Computed values

## CaRhP (P63/mmc)
GGA-PBEsol results
elastic stiffness constant C33: 98.94 GPa
elastic stiffness constant C44: 31.40 GPa
Drude plasma energy ħω_p averaged over directions: 5.613 eV
ab-plane unscreened plasma frequency: 6.638 eV
free-carrier plasma energy in the c direction: 2.524 eV
ρ_0λ averaged over transport directions: 10.46 10⁻¹⁶ Ω m²

## orthorhombic SiS2 (Ibam)
PET-MAD-S 1.6+D3(BJ) (machine-learned potential) results
volume per atom: 24.7 Å^3/atom
experiment: volume 24.96 Å³/atom (diffraction)